First-principles data

CuFeF4 (No. 65) | rSCAN | net spin moment: 0.8 μB/atom
RuRhCo2 (P3m1), +1.5% biaxial strain in the (0001) plane, other dimensions held | PBE | net spin moment: 0.8 μB/atom
LaBi2FeO6 (R3), at 10 GPa | LDA | net spin moment: 0.5 μB/atom
LaCrGe3 (No. 194), uniaxially strained by +3% along [11-20] | PBE | net spin moment: 0.3 μB/atom [measured: unstrained LaCrGe3 (hexagonal, P63/mmc): saturation moment per atom 0.25 μB]
GdZn3 (No. 47) | LDA (VWN) (remark: not the ground state) | net spin moment: 1.9 μB/atom
CsNiSn3O8 (Cm) | r2SCAN | net spin moment: 0.1 μB/atom
VO2(R), uniaxially strained by -1.2% along [001] | PBE | net spin moment: 0.3 μB/atom
Ti3FeSi4 (No. 146) | optB88-vdW | net spin moment: 0.1 μB/atom
pyrite CoS2, magnetic moments reversed on every other (001) plane | r2SCAN | net spin moment: 0.0 μB/atom [measured: CoS2 (pyrite, Pa-3): saturation moment per atom 0.283 μB]
TiCu (No. 123) | revPBE | net spin moment: 0.4 μB/atom
ordered MnSe0.5Te0.5 (No. 156) | PBEsol (remark: not the ground state) | net spin moment: 2.5 μB/atom
Fe5Co3 (Im-3m) | LDA | net spin moment: 2.3 μB/atom
Ta2V2Se3STe4, 2D sheet | PBEsol | net spin moment: 0.3 μB/atom
Mn5Ga3Al2 (C2/m), spins ferromagnetic | PBEsol | net spin moment: 1.2 μB/atom
RhCo4 (No. 166), uniaxially strained by +1.5% along [0001] | SCAN | net spin moment: 1.6 μB/atom
Ge2V2O5 (No. 164) | r2SCAN | net spin moment: 0.3 μB/atom